DFT results

When BaWO4 [P21/c] is calculated with HSE06, the computed least direct gap is 5.31 eV, the density is 7.00 g/cm³ and the energy above competing phases is 53 meV/atom. In experiments on BaWO4 (tetragonal, I41/a), the density is 6.35 g/cm³.

We ran r2SCAN on orthorhombic NbAcO4 [Cmc2_1] and found that its computed least direct gap is 3.31 eV.

We ran HSE06 on Sr4HfO6 [R-3c] and found that its computed least direct gap is 5.37 eV and its computed band gap with spin-orbit coupling is 5.31 eV.

We ran HSE06 on orthorhombic strontium tellurate (SrTeO4) [Pbcn] and found that its computed least direct gap is 4.43 eV and its computed band gap with spin-orbit coupling is 4.41 eV.

We ran HSE06 on tetragonal SnHgAg2Se4 [I-42m] and found that its computed least direct gap is 0.38 eV.

When monoclinic FeCaTeO6 [C2] is calculated with HSE06, the computed least direct gap is 2.21 eV and the computed band gap with spin-orbit coupling is 2.07 eV.

When half-Heusler RhZrSb is calculated with HSE06, the computed least direct gap is 2.49 eV and the computed band gap with spin-orbit coupling is 1.49 eV.

We ran HSE06 on triclinic Zn3CdGe4N8 [P1] and found that its computed least direct gap is 2.99 eV.

When cubic potassium tantalate is calculated with r2SCANh, the computed least direct gap is 4.07 eV and the density is 7.06 g/cm³. Measurements on it find a smallest direct gap of 4.35 eV (single crystal, spectroscopic ellipsometry) and a density of 7.022 g/cm³ (cubic perovskite, calculated from crystal structure).

When cubic spinel zinc gallate is calculated with HSE06, the computed least direct gap is 4.67 eV.

We ran HSE06 on orthorhombic Mo2AuTmO8 [Pmmn] (remark: 4f levels left out) and found that its computed least direct gap is 3.97 eV and its computed band gap with spin-orbit coupling is 3.79 eV.

We ran HSE06 on triclinic LiNdS2O8 [P-1] (remark: 4f levels left out) and found that its computed least direct gap is 7.09 eV.

When monoclinic YAM (Y4Al2O9) [P2_1/c] is calculated with PBE0, the computed least direct gap is 6.82 eV, the computed band gap with spin-orbit coupling is 6.77 eV, the density is 4.53 g/cm³ and the energy above competing phases is 13 meV/atom. Measurements on it find a density of 4.497 g/cm³ (ceramic, 99.5% dense, spark plasma sintered at 1800 C, Archimedes).

We ran HSE06 on monoclinic UMg3N4 [P2/c] and found that its computed least direct gap is 2.88 eV, its density is 6.63 g/cm³ and its energy above competing phases is 57 meV/atom.

We ran HSE06 on BiTeSe3 [P1] and found that its computed least direct gap is 0.92 eV.

When Sr2MnMoO6 [P21/c] is calculated with HSE06, the computed least direct gap is 1.90 eV.

We ran HSE06 on orthorhombic Zn2MgO3 [Immm] and found that its computed least direct gap is 4.30 eV. As measured, Zn2MgO3 (alloy, P63mc) has a band gap of 3.99 eV (film, optical transmission).

When wolframite indium tantalate [P2/c] is calculated with HSE06, the computed least direct gap is 5.55 eV.

When orthorhombic Hf2Ca3O7 [Ccce] is calculated with HSE06, the computed least direct gap is 5.61 eV.

We ran HSE06 on monoclinic Ba2O5S [C2/m] and found that its computed least direct gap is 4.98 eV and its computed band gap with spin-orbit coupling is 4.95 eV.

When cubic ordered Mg0.25Hg0.75Se [P-43m] is calculated with HSE06, the computed least direct gap is 0.76 eV.

We ran HSE06 on C2F4 [P21/c] and found that its computed least direct gap is 6.66 eV.

When trigonal ordered In0.25Ga0.75Se [P3m1] is calculated with HSE06, the computed least direct gap is 1.56 eV.

We ran PBE0 on TlCdHfF7 [Cmcm] and found that its computed least direct gap is 7.15 eV and its density is 6.36 g/cm³.